DFT results

Compound & Symmetry & Case & observed & Method & Remark & Volume per atom [Å³/atom] \\
\hline
Pb3ZrTi2O9 & Pmm2 & - & - & PBEsol & - & 13.3 \\
Hf$_{3}$Al$_{3}$C$_{5}$ & P6$_{3}$/mmc, No. 194 & (0001) plane strained biaxially by +1% & - & PET-MAD-S 1.6 (machine-learned potential) & - & 12.1 \\
Sc$_{2}$GaAl & Cmmm, No. 65 & (100) plane strained biaxially by +0.8% & - & PBE & - & 19.3 \\
Co2PCl & R3m & - & - & LDA & doubtful: it relaxed to a cell whose proportions differ from the given one's by over 8% & 15.0 \\
AlTaO4 & Pbcn & - & volume = 10.06 Å³/atom (diffraction) & r2SCAN & - & 10.0 \\
Sr$_{2}$TiHfO$_{6}$ & I4/m, No. 87 & - & - & PBE & - & 13.1 \\
CuSbSe$_{2}$ & P3m1, No. 156 & - & - & PBEsol & - & 25.1 \\
orthorhombic perovskite BaTiO$_{3}$ & - & (010) plane strained biaxially by -1% & unstrained BaTiO3 (Amm2): volume = 12.87 Å³/atom (diffraction) & PBEsol & - & 12.6 \\
Li$_{3}$Fe$_{2}$SnO$_{6}$ & P-1, No. 2 & - & - & PBE+U & - & 10.0 \\
Ge$_{6}$SSe$_{3}$Te$_{2}$ & C2/m, No. 12 & under 3 GPa pressure & - & r2SCAN & - & 22.2 \\
ZrNb$_{3}$C$_{4}$ & R-3m, No. 166 & (0001) plane strained biaxially by +3% & - & PBE & - & 12.1 \\
SnGe & R3m, No. 160 & (0001) plane strained biaxially by -1.6% & - & PBEsol & - & 28.1 \\
1T-SnSe$_{2}$ & P-3m1, No. 164 & - & volume = 25.73 Å³/atom (diffraction) & SevenNet-l3i5+D3(BJ) (machine-learned potential) & - & 26.2 \\
NbTe₄W & P-6m2, no. 187 & - & - & rVV10 & - & 27.3 \\
Pd2GeSi & P21/m & - & - & MACE-MPA-0 (machine-learned potential) & - & 15.5 \\
Cs$_{2}$LiCrF$_{6}$ & P-3m1, No. 164 & - & - & PBE+U & - & 18.2 \\